First-principles data

Formula  Space group  Theory  Mean atomic volume [Å^3/atom]  measured
trigonal SnNa6Sb  P3m1, No. 156  r2SCAN meta-GGA  30.1  -
trigonal Hg2SrP2  P-3m1, No. 164  r2SCAN+rVV10  23.8  -
rhombohedral Y2PoS  R-3m, No. 166  DFT (PBEsol)  25.1  -
CsAuCl3  P4/mbm  rev-vdW-DF2  29.3  CsAuCl3 (Fm-3m): volume 28.61 Å³/atom (diffraction)
cubic TcNb  Fd-3m, No. 227  r2SCAN meta-GGA  15.9  -
rhombohedral Zn2Be2AgP3  R-3m, No. 166  r2SCAN meta-GGA  16.3  -
rhombohedral GaSiS  R-3m, No. 166  r2SCAN meta-GGA  22.0  -
orthorhombic TaTlNa2Se4  Fmm2, No. 42  r2SCAN meta-GGA  28.0  -
rhombohedral LaRbO2  R-3m, No. 166  r2SCAN meta-GGA  19.8  volume 19.82 Å³/atom (diffraction)
ThNF  P4/nmm  r2SCAN meta-GGA  16.1  -
tetragonal ThLuSe4  P4mm, No. 99  optB86b-vdW  23.6  -
tetragonal Os2MgSi2  I4/mmm, No. 139  r2SCAN meta-GGA  15.9  -